Crystal & Space group & Case & Theory & Remark & Result & expt. \\
\hline
orthorhombic Sc$_2$SiAl & Pmma & - & r²SCAN & - & mass density 3.282 g/cm³; mean NN distance 2.856 angstrom; unit-cell parameter a 4.328 angstrom; cell length b 3.917 angstrom; lattice parameter c 8.653 angstrom; ⟨d⟩ from the Si site to its 8 NNs 2.894 angstrom & - \\
trigonal Mo$_2$Si & P-3m1 & - & SevenNet-l3i5 (machine-learned potential) & - & E$_{form}$ -0.20 eV per atom & - \\
tetragonal BaAgGa$_6$ & P4/mmm & - & PET-OMat-S (machine-learned potential) & - & lowest optical phonon frequency at Γ (imaginary shown as negative) 12.21 cm⁻¹ & - \\
monoclinic Ni$_2$Pt$_2$Al & C2/m & - & EAM (force field) & - & G$_{Hill}$ 48.32 GPa; VRH-averaged elastic modulus E 133.0 GPa; Poisson's ratio (Hill) 0.377; isotropic aggregate V$_P$ 4.266 km s⁻¹; transverse acoustic velocity v$_T$ in polycrystalline form 1.898 km s⁻¹; elastic-constant Debye temperature T$_D$ 269.6 K & - \\
orthorhombic In$_2$Ga$_4$AlP$_7$ & Imm2 & +1% uniaxial strain along [100] & r²SCAN & - & longest center-to-vertex distance in the Ga coordination polyhedron 2.391 angstrom; mean lateral strain ε$_{lat}$ -0.237 % & - \\
HfZrAl4 & F-43m & - & HSE06 & - & Poisson's ratio (Hill) 0.173; isotropic aggregate V$_P$ 6.579 km s⁻¹; transverse acoustic velocity v$_T$ in polycrystalline form 4.135 km s⁻¹; elastic-constant Debye temperature T$_D$ 523.2 K & - \\
monoclinic Ti$_3$N$_4$ & C2/m & - & GLLB-SC & - & electron effective mass 0.79 m_e & - \\
tetragonal BaCuSn$_3$ & I4mm & - & AM05 & - & E$_{form}$ -0.43 eV per atom & - \\
MnAlGe & I4mm & - & LDA & - & volume per atom 12.2 Å³ per atom & MnAlGe (P4/nmm): volume = 15.15 Å³/atom (diffraction) \\
trigonal Ba$_2$NiPdO$_6$ & P-3m1 & - & DSH & - & calculated band-gap energy 4.47 eV & - \\
rhombohedral In$_3$Al$_2$As$_2$Sb$_3$ & R3m & - & SevenNet-0+D3(BJ) (machine-learned potential) & - & volume per atom 29.6 Å³ per atom & - \\
tetragonal CrRh$_4$CuGa$_2$ & P4/mmm & - & PBEsol & - & density of states within about 0.4 eV of the Fermi energy 0.667 states/eV per atom; G$_{Hill}$ 79.65 GPa; VRH-averaged elastic modulus E 213.6 GPa; elastic constant C$_{11}$ 362.6 GPa; elastic constant C$_{12}$ 106.1 GPa; elastic constant C$_{13}$ 201.2 GPa & - \\
VHf2S3Se3 & P3m1 & - & HSE06 & doubtful: it includes the strain energy of another functional's geometry & E$_{form}$ -1.39 eV per atom & - \\
tetragonal Pb$_2$CdSnTe$_4$ & P4mm & -2.4% biaxial strain in the (110) plane & r²SCAN & - & volume per atom 31.3 Å³ per atom & - \\
tetragonal CsN$_3$ & - & - & PBEsol & without LO-TO splitting & maximum zone-center phonon frequency (no LO-TO splitting) 2082 cm⁻¹ & highest zone-centre phonon = 2022 cm⁻¹ (azide antisymmetric stretch (nu3), infrared active) \\
chalcopyrite CuInTe$_2$ & - & - & HSE06 & - & unit-cell parameter a 6.250 angstrom; lattice parameter c 12.53 angstrom; mass density 5.885 g/cm³; mean NN distance 2.662 angstrom; average bond length from Cu to its 4 closest atoms 2.612 angstrom & a = 6.179, c = 12.36 Å, density = 6 g/cm³ (chalcopyrite) \\
tetragonal BaCaAg$_2$Te$_2$F$_2$ & P4mm & on the lattice of BaSrAg2Te2F2 & PBEsol & - & lowest optical phonon frequency at Γ (imaginary shown as negative) 41.53 cm⁻¹ & - \\
orthorhombic TiO$_2$ & Pna2$_1$ & - & r2SCAN+rVV10 & - & calculated band-gap energy 3.84 eV & TiO2 (TiO2(B)): band gap = 3.0 eV (n-type) \\
hexagonal ScAl$_3$O$_6$ & P-6m2 & on the lattice of ScGa3O6 & HSE12 & - & calculated band-gap energy 4.73 eV & - \\
monoclinic HfZrNiS$_4$ & Cm & - & N12 & - & volume per atom 18.3 Å³ per atom & - \\
BaHfN2 & I-42d & - & RS-DDH & - & calculated minimum direct band gap 3.297 eV & BaHfN2 (P4/nmm): smallest direct gap = 2.18 eV (298 K, diffuse reflectance) \\
tetragonal Nb$_2$Ni$_4$Al$_3$Ge$_3$ & I4/mmm & - & HSE06 & - & density of states within about 0.4 eV of the Fermi energy 0.213 states/eV per atom & - \\
AuPd3In2 & Amm2 & - & MACE-MPA-0 (machine-learned potential) & - & lowest optical phonon frequency at Γ (imaginary shown as negative) 46.65 cm⁻¹ & - \\
tetragonal SrHgIn$_2$Ge & I4mm & -2.4% biaxial strain in the (110) plane, other dimensions held & HSE06 & without LO-TO splitting & maximum zone-center phonon frequency (no LO-TO splitting) 204 cm⁻¹ & - \\
tetragonal Y$_2$HfO$_3$ & I4/mmm & on the lattice of Y2HfN3 & rMS-RPBEl & - & density of states within about 0.2 eV of the Fermi energy 0.380 states/eV per atom & - \\
orthorhombic Fr$_3$CsBr$_4$Cl$_4$ & Amm2 & - & PBEsol & - & mass density 4.224 g/cm³; mean NN distance 2.890 angstrom; unit-cell parameter a 6.814 angstrom; cell length b 6.814 angstrom; lattice parameter c 21.39 angstrom; average bond length from Fr to its 5 closest atoms 3.489 angstrom & - \\
AlB2-type VB$_2$ & P6/mmm & -1.5% uniaxial strain along [0001] & PBEsol & without LO-TO splitting & maximum zone-center phonon frequency (no LO-TO splitting) 937 cm⁻¹ & - \\
trigonal WMoS$_3$Se & P3m1 & at 1 GPa & r2SCAN+D3(BJ) & - & ΔV/V -1.972 % & - \\
cubic Nb$_2$MoIr & Fm-3m & - & HSE06 & - & calculated band-gap energy 0.00 eV & - \\
PbAs2Te4 & R-3m & on the lattice of GeAs2Te4 & rVV10 & - & calculated band-gap energy 0.25 eV & - \\
K2CaCl4 & C2/m & +2% biaxial strain in the (010) plane, other dimensions held & HSEsol & - & calculated minimum direct band gap 6.235 eV & - \\
trigonal AlB$_7$N$_8$ & P3m1 & - & r²SCAN & - & unit-cell parameter a 2.620 angstrom; lattice parameter c 17.36 angstrom; mass density 3.455 g/cm³; mean NN distance 1.574 angstrom; shortest B nearest-neighbour distance 1.532 angstrom; longest center-to-vertex distance in the B coordination polyhedron 1.604 angstrom & - \\